MgMnSe₂O₈ [I-4m2], neutral O vacancy (site 2 of 2), supercell size: 36 atoms / DD-r2SCANH / calculated largest energy gap near the Fermi level 4.801 eV / calculated HOMO-LUMO energy gap ΔEHL 4.801 eV / net magnetic moment of the simulation cell (spin only) 15 μB / largest atomic spin magnetic moment 4.653 μB
ordered YTlS₀.₅Se₁.₅ [P3m1] / MGGAC / calculated largest energy gap near the Fermi level 1.645 eV / calculated HOMO-LUMO energy gap ΔEHL 1.645 eV
Rb2Po3 [Cc], neutral Rb vacancy (site 1 of 2), 30-atom cell / DFT (PBEsol) / calculated largest energy gap near the Fermi level 0.232 eV / calculated HOMO-LUMO energy gap ΔEHL 0.000 eV
MgInF₅ [C2/c] / HSE06 hybrid DFT / calculated largest energy gap near the Fermi level 7.038 eV / calculated HOMO-LUMO energy gap ΔEHL 7.038 eV
α-SrTa₂O₆ / HSE06 hybrid DFT / calculated largest energy gap near the Fermi level 4.861 eV / calculated HOMO-LUMO energy gap ΔEHL 4.861 eV; vs experimental value: band gap 4.4 eV (powder, diffuse-reflection absorption spectroscopy)
Fr₃OI [P6₃/mmc] / r2SCAN0 / calculated largest energy gap near the Fermi level 3.292 eV / calculated HOMO-LUMO energy gap ΔEHL 3.292 eV
SrB₂MnO₆ [R-3], neutral Mn interstitial, supercell size: 40 atoms / GW (G0W0 from r2SCAN) (remark: doubtful) / calculated largest energy gap near the Fermi level 2.002 eV
Sc₅InN₆ [Pmmm] / HSE06 hybrid DFT / calculated largest energy gap near the Fermi level 1.499 eV / calculated HOMO-LUMO energy gap ΔEHL 1.499 eV